Computed values

We ran DFT (r2SCAN) on LuMoO₄F (P-1, No. 2) and found that its formation energy is -3.02 eV/atom.

We ran SCAN+rVV10 on NaLiMgCl₄ (sodium lithium magnesium chloride) (P2/m, No. 10) and found that its hole mass (harmonic mean over directions) is 1.479 m_e.

When RbBaAs (rubidium barium arsenide) (F-43m, No. 216) is calculated with PET-OMAD-S (machine-learned potential), the volume is 40.6 Å³/atom.

When the Mg-Ti-Sn compound Mg₂TiSn (P4/mmm, No. 123) is calculated with DFT (LDA), the computed band gap is 0.00 eV.

We ran DFT (PBEsol) on the La-Pt-Pd compound LaPt₄Pd (P-6m2, No. 187) and found that its lowest optical phonon at the zone centre (negative if imaginary) is 40.67 cm⁻¹, its resistivity from phonons at 300 K (in the basal plane) is 30.49 μΩ cm, its resistivity from phonons at 300 K (along c) is 16.72 μΩ cm, its electron-phonon coupling constant λ is 0.404 and its electrons' mean free path at 300 K is 5.085 nm.

We ran DFT (r2SCAN) on Hf2N2Se (Immm) and found that its static dielectric constant is 26.1.

We ran DFT (r2SCAN) on the Ti-Mn-Tl-Cd compound Ti₆Mn₃TlCd₂ (Cmmm, No. 65) and found that its computed band gap is 0.00 eV.

When Zn₃CdO₄ (zinc cadmium oxide) (Pm-3m, No. 221) is calculated with DFT (PBEsol), the density of states within about 0.4 eV of the Fermi level is 0.072 states/eV per atom, the shear modulus (Hill average) is 59.46 GPa, the Young's modulus (Hill average) is 160.0 GPa, the highest zone-centre vibration of the computed cell is 528.1 cm⁻¹, the Poisson's ratio (Hill average) is 0.345 and the longitudinal speed of sound in a polycrystal is 5.886 km/s.

When HfTiZnIn (P4mm) (+1.2% biaxial strain in the (001) plane) is calculated with DFT (r2SCAN), the strain normal to the (001) plane is -1.666 %.

When Sn₂GeSi₅ (P3m1, No. 156) (+0.8% biaxial strain in the (0001) plane) is calculated with TPSS, the density of states within about 0.2 eV of the Fermi level is 0.079 states/eV per atom, the energy relative to the unstrained cell is 1.415 meV/atom and the mean in-plane stress, positive in tension is 1.229 GPa.

When La₃NOSe₂ (C2/m, No. 12) is calculated with DFT (r2SCAN), the density is 5.912 g/cm³, the mean distance to the nearest neighbour is 2.528 Å, the lattice constant a is 16.21 Å, the lattice constant b is 4.165 Å, the lattice constant c is 10.09 Å and the β of the conventional cell is 94.43 °.

When MgTl₂SiS₄ (I-42m, No. 121) is calculated with SCAN+rVV10, the formation energy is -0.93 eV/atom.

We ran r²SCAN+rVV10 on Au₅InSb (gold indium antimonide) (P4/mmm, No. 123) and found that its formation energy is -0.01 eV/atom.

When MgAs₂O₆ (P-31m, No. 162) (-2.4% uniaxial strain along [11-20]) is calculated with hybrid DFT (HSE06), the computed smallest direct gap is 5.827 eV, the energy relative to the unstrained cell is 6.028 meV/atom and the uniaxial stress, positive in tension is -8.073 GPa.

We ran LDA (VWN) on gamma′-Ni₃Al and found that its density of states within about 0.2 eV of the Fermi level is 1.149 states/eV per atom, its mean Fermi velocity is 2.124 10⁵ m/s, its spin polarisation near the Fermi level is -12.38 % and its largest spin moment on one atom is 0.113 μB. When it is measured, the ordered moment is 0.075 μB (cubic Cu3Au type (L1_2), for Ni, magnetisation).

We ran DFT (r2SCAN) on Ag3AuIn8 (Pm-3m) and found that its density is 8.294 g/cm³, its mean distance to the nearest neighbour is 2.857 Å, its lattice constant a is 6.605 Å, its mean distance from Au to its 8 nearest neighbours is 2.855 Å and its mean distance from Ag to its 8 nearest neighbours is 2.862 Å.

When Al₇P₅As₂ (R3m, No. 160) is calculated with DFT (r2SCAN), the density is 2.762 g/cm³, the mean distance to the nearest neighbour is 2.385 Å, the lattice constant a is 3.914 Å, the lattice constant c is 67.11 Å and the mean distance from the Al site to its 4 nearest neighbours is 2.397 Å.

We ran DFT (LDA) on CdCuTeF (P4/nmm) and found that its volume is 16.8 Å³/atom.

When Li₄CaSb₂ (lithium calcium antimonide) (R-3m, No. 166) is calculated with DFT (r2SCAN), the formation energy is -0.89 eV/atom.

When MgZn4S5 (R3m) (on the lattice of MgCd4S5) is calculated with DFT (r2SCAN), the mean distance to the nearest neighbour is 2.496 Å and the mean distance from the Zn site to its 4 nearest neighbours is 2.512 Å.

When the Y-Lu-Al compound YLu₃Al₄ (Im-3m, No. 229) is calculated with r²SCAN+SOC, the volume is 21.8 Å³/atom.

We ran hybrid DFT (HSE06) on the La-Zn-Cd compound La₃ZnCd₂ (P4/mmm, No. 123) (remark: without LO-TO splitting) and found that its highest zone-center phonon frequency is 113 cm-1.

When YC (Cmcm) (on the lattice of YB) is calculated with HSE03, the computed band gap is 0.00 eV.

We ran hybrid DFT (HSE06) on K₂RhO₂F (P-3m1, No. 164) and found that its computed smallest direct gap is 3.716 eV.

When Ga₂AlPAs₂ (I-4m2, No. 119) (+1.6% biaxial strain in the (001) plane) is calculated with DFT (LDA), the volume is 21.9 Å³/atom.

We ran DFT (r2SCAN) on the V-Fe compound V₂Fe (P-3m1, No. 164) (at 7.5 GPa) and found that its lattice constant a is 4.033 Å, its lattice constant c is 4.927 Å, its density is 7.548 g/cm³, its mean distance to the nearest neighbour is 2.444 Å, its shortest distance from Fe to its first shell of neighbours is 2.435 Å and its longest distance from Fe to its first shell of neighbours is 2.492 Å.

We ran SCAN on SbBP₂ (P3m1, No. 156) and found that its density of states within about 0.2 eV of the Fermi level is 0.332 states/eV per atom.

When the Ti-Rh-Cu compound Ti₄RhCu (P4/mmm, No. 123) is calculated with OFR2, the density of states within about 0.2 eV of the Fermi level is 0.573 states/eV per atom.

When Cs2LiInI4 (P2/m) is calculated with WC+SOC, the computed smallest direct gap is 2.626 eV.

When the Y-Sc-In compound YScIn (P4/nmm, No. 129) is calculated with DFT (PBEsol), the formation energy is -0.38 eV/atom.

We ran DFT (r2SCAN) on LiAl₂NbO₆ (lithium aluminum niobium oxide) (R3, No. 146) and found that its computed smallest direct gap is 4.024 eV.

We ran mTASK on SrAl₂Se₄ (strontium aluminum selenide) (P4/nbm, No. 125) and found that its mean electron effective mass is 0.40 m_e.